Simulation summary

Q: What does DFT (PBEsol) give for a 2D slab of B2CSe (remark: doubtful)?
A: The ionization potential is 4.31 eV.

Task: estimate the DFT (PBEsol) result for the (0001) surface of CO2 (P3221) (4.6 Å film).
Answer: ionization potential 9.25 eV

Task: estimate the optB88-vdW result for the (100) surface plane of ordered In0.8Ga0.2Sb (I-4m2) (thickness t = 9.3 Å).
Answer: ionization potential 4.70 eV

Q: What does SCAN give for the (100) surface plane of ordered Ga0.4Al0.6Sb (Imm2) (thickness t = 8.7 Å)?
A: The ionization potential is 4.91 eV.

Task: estimate the DFT (PBE) result for the (0001) surface plane of β-Ge3N4 (P63/m) (thickness t = 4.7 Å).
Answer: ionization potential 6.11 eV

Q: What does PBEsol+D3(BJ) give for the (11-20) surface plane of AlGaAsSb (R3m) (thickness t = 10.5 Å)?
A: The ionization potential is 4.86 eV.

Q: What does HSE06 hybrid DFT give for a (010) film of CdHg2Te3 (about 14 Å thick ({110} on the underlying cubic axes), with S for the outermost Te)?
A: The ionization potential is 5.70 eV.

Task: estimate the HSE06 hybrid DFT result for the (11-20) surface plane of ordered Cd0.5Zn0.5O (R3m) (thickness t = 6.9 Å).
Answer: ionization potential 6.63 eV

Q: What does HSE06@PBE give for the (11-20) surface plane of BiNaTe2 (R-3m) (thickness t = 9.0 Å)?
A: The ionization potential is 5.26 eV.

Q: What does WC give for the (0001) surface plane of Cu3InO2 (R-3m) (thickness t = 6.5 Å)?
A: The ionization potential is 4.78 eV.

Task: estimate the DFT-LDA result for a 2D slab of MoSeTe (Cm) (layer count 2) (remark: doubtful).
Answer: ionization potential 5.14 eV

Task: estimate the BLYP result for the (010) surface plane of AlGaIn2P4 (Cm) (thickness t = 10.0 Å).
Answer: ionization potential 5.12 eV

Task: estimate the DFT (PBE) result for the (100) surface of Zn3O2S (Imm2) (5.2 Å film).
Answer: ionization potential 5.99 eV

Task: estimate the DFT (PBE) result for the (010) surface plane of AlGaIn2As4 (Cm) (thickness t = 8.4 Å).
Answer: ionization potential 5.04 eV

Q: What does PBE+D3 give for the (11-20) surface plane of HgZnSTe (R3m) (thickness t = 8.6 Å)?
A: The ionization potential is 5.38 eV.

Q: What does HSE06@PBE give for the (100) surface of SiHfO4 (P4/nbm) (10.1 Å film)?
A: The ionization potential is 8.81 eV.

Q: What does PW91 give for the (100) surface of HfTiO4 (C2/m) (5.0 Å film)?
A: The ionization potential is 5.99 eV.

Task: estimate the HSE06@PBE result for the (010) surface plane of iridarsenite (IrAs2) (thickness t = 6.1 Å).
Answer: ionization potential 5.29 eV

Task: estimate the rev-vdW-DF2 result for a 2D slab of BiAgOCl2 (Cmcm) (number of layers: 1).
Answer: ionization potential 4.96 eV

Task: estimate the DFT-LDA result for the (11-20) surface plane of Ca2SbCl (P3m1) (thickness t = 6.9 Å).
Answer: ionization potential 4.01 eV

Q: What does DFT (PBEsol) give for a (11-20)-cut slab of ordered In0.5Ga0.5N (around 8 Å in thickness, indices relative to the ordered structure's axes, outermost In exchanged for Al)?
A: The ionization potential is 5.45 eV.

Task: estimate the DFT (PBEsol) result for a (10-10)-cut slab of GaAs (about 10 Å thick, with antimony in place of the outermost arsenic).
Answer: ionization potential 4.16 eV

Task: estimate the DFT (PBEsol) result for the (11-20) surface plane of Cd2SrSb2 (P-3m1) (thickness t = 4.7 Å).
Answer: ionization potential 4.46 eV

Q: What does DFT (PBE) give for the (11-20) surface plane of Al2GaSbAs2 (P3m1) (thickness t = 8.4 Å)?
A: The ionization potential is 5.01 eV.

Q: What does DFT-LDA give for a 2D slab of tungstenite (WS2) (P63/mmc) (layer count 5)?
A: The ionization potential is 5.37 eV.
In the lab, WS2 (R3m) shows an ionisation energy of 5.74 eV (film, 1 layer).

Q: What does DFT-LDA give for the (11-20) surface plane of ZnSiN2 (R-3m) (thickness t = 7.1 Å)?
A: The ionization potential is 4.73 eV.

Task: estimate the DFT (PBE) result for the (11-20) surface of Pb3Si5 (R3m) (4.3 Å film).
Answer: ionization potential 4.35 eV

Q: What does HSE06@PBE give for a 2D slab of ordered GaTe0.5Se0.5 (R3m) (number of layers: 1) (remark: doubtful)?
A: The ionization potential is 5.42 eV.

Q: What does LAK give for the (11-20) surface plane of RbCsClI (R3m) (thickness t = 7.7 Å)?
A: The ionization potential is 5.32 eV.

Task: estimate the HSE06@PBE result for a sheet of CdI2 (under +2.25% of biaxial strain in its plane).
Answer: ionization potential 7.00 eV

Q: What does DFT (PBEsol) give for the (11-20) surface plane of ordered InP0.5As0.5 (R3m) (thickness t = 6.3 Å)?
A: The ionization potential is 5.06 eV.

Q: What does DFT (PBE) give for the (100) surface of HfZrO4 (Pmmn) (3.6 Å film)?
A: The ionization potential is 6.21 eV.